First-principles data

Heusler MnNi2Ge, (110) surface plane, 6.1 Å film; LDA; workfunction 4.52 eV
L21 Co2FeAl; EAM (force field); V/N 12.2 Å³ per atom
AlB2-type magnesium diboride, (11-20) surface plane, 6.2 Å film; PBEsol; DOS within ~0.2 eV of E_F 0.314 states/eV per atom
TaWMoN3 (R3); MS2; DOS within ~0.4 eV of E_F 0.482 states/eV per atom
CsCl-type ScRh, (110) surface plane, 11.3 Å film; rVV10; surface energy 1.77 J/m²
Fe2MnPtNi4 (Pmm2); LDA; DOS within ~0.4 eV of E_F 1.135 states/eV per atom; spin polarization near the Fermi level -20.40 %; largest on-site spin moment 2.784 μB
CuTlSe2 (I-42d), (110) surface, 8.3 Å film; PBEsol; E_vac − E_CBM 4.75 eV
Cs3BrI2 (Cmmm), (100) surface, 12.6 Å film; PBE+D3(BJ); E_vac − E_VBM 4.78 eV
jacutingaite (Pt2HgSe3); LDA; a-axis length 7.329 Å; c lattice constant 5.179 Å [observed: a = 7.348, c = 5.295 Å (jacutingaite, powder X-ray diffraction)]
Ti4CrWN6 (C2/m); PBE; volumetric mass density 7.391 g/cm^3; mean nearest-neighbour distance 2.096 Å; a-axis length 5.205 Å; b-axis length 9.009 Å; c lattice constant 5.206 Å; β (conventional cell) 109.7 °
C54 titanium digermanide (Fddd), (100) surface plane, 6.2 Å film; BLYP; DOS within ~0.2 eV of E_F 0.857 states/eV per atom
RuRhAgAl (F-43m), (110) surface plane, 6.6 Å film; r2SCAN; DOS within ~0.2 eV of E_F 1.129 states/eV per atom
Ga4Al4Si3GeO20 (P1); r2SCAN; conduction-band effective mass 0.42 mₑ
nickel disilicide (Fm-3m), (111) surface plane, 12.4 Å film; PBE; workfunction 4.57 eV [observed: NiSi2 (Fm-3m): work function = 5.03 eV]
nickel monoaluminide, slab cut parallel to the (11-20) plane, about 8 Å thick ({110} on the underlying cubic axes); r2SCAN; DOS within ~0.2 eV of E_F 0.549 states/eV per atom
LiCaP (P-62m), (10-10) surface plane, 12.0 Å film; PBEsol; E_vac − E_CBM 1.91 eV
HfAl2 (Fd-3m), Au dopant on an Al site, 6.25% Au; r2SCAN; a-axis length 7.428 Å; average distance from the dopant site to its 6 nearest neighbors 2.596 Å; change in average atomic volume 0.118 %
TaNbW2 (C2/c); PBE; formation enthalpy -0.06 eV atom⁻¹
InScO3 (C2/m), (100) surface plane, 17.2 Å film; LDA; E_vac − E_CBM 4.54 eV
In3Al2PAs4 (Cm), neutral P-on-As antisite defect (next to 1 Al and 3 In), 30-atom cell, from the pure elements; WC (remark: doubtful: it includes the strain energy of another functional's geometry); formation enthalpy -0.17 eV
NaCuSe (P4/nmm), Cd substituting for Cu, 1 in 8; PBEsol; a-axis length 4.066 Å; c lattice constant 6.999 Å; average distance from the dopant site to its 4 nearest neighbors 2.684 Å; change in average atomic volume 4.848 %
gallium(III) arsenide; MACE-MPA-0 (machine-learned potential); V/N 23.6 Å³ per atom [observed: volume = 22.59 Å³/atom (diffraction)]
silicon dioxide (Cc), (010) surface plane, 8.7 Å film; LDA; E_vac − E_CBM 5.24 eV [observed: SiO2 (phase not stated): electron affinity = 0.9 eV]
PtPdSi2 (Pmn21), (100) surface, 7.1 Å film; PBE; workfunction 4.83 eV